Simulation summary

At the r²SCAN+rVV10 level, the calcium lead selenide CaPb$_4$Se$_5$ (I4/m) shows a density ρ of 7.37 g cm⁻³, a signed distance to the hull of all other phases (positive above) of 9 meV/atom and an energy of cohesion of 3.79 eV per atom.
According to a fit to the RPA's screening (on r²SCAN's bands), the Ba-Ca-Pb compound BaCaPb (Pnma) has a screening parameter μ of 1.10 Å⁻¹.
According to r²SCAN+rVV10, CsICl (I4/mmm) has an E$_f$ of -1.55 eV per atom.
At the PBE level, the cesium manganese sulfide Cs$_5$MnS$_4$ (I$\bar{4}$) shows a magnetic moment of 0.40 μB per atom.
According to r²SCAN, double perovskite BiLuSr$_2$O$_6$ has a density ρ of 7.50 g cm⁻³, a signed distance to the hull of all other phases (positive above) of -55 meV/atom and an energy of cohesion of 5.40 eV per atom.
According to r²SCAN, the potassium chromium arsenide K$_3$CrAs$_2$ (Ibam) has an E$_f$ of -0.47 eV per atom.
Experiment gives NpCuPO (P4/nmm) a volume of 14.57 Å³/atom (100 K, diffraction). At the r²SCAN level, NpCuPO (P4/nmm) shows a cell volume per atom of 14.8 Å³/atom.
At the r²SCAN level, Na2CdGeO4 (I-42m) shows a cell volume per atom of 14.3 Å³/atom.
According to r²SCAN, the indium aluminum fluoride In$_2$AlF$_5$ (P4/mmm) has a cell volume per atom of 18.0 Å³/atom.
At the r²SCAN+U level, the barium nickel fluoride BaNi$_2$F$_6$ (P4/mmm) shows a largest atomic magnetic moment of 1.74 μ_B, a saturation magnetic polarisation J$_s$ of 0.00 T and an E(lowest non-FM order) − E(FM) of -64 meV per magnetic atom.
According to r²SCAN, CdBa$_2$B$_6$O$_{12}$ (R$\bar{3}$) has an E$_f$ of -2.70 eV per atom.
At the r²SCAN level, the vanadium molybdenum carbide VMoC$_2$ (P6$_3$/mmc) shows a shear modulus G of 229 GPa and a Young's modulus E of 554 GPa.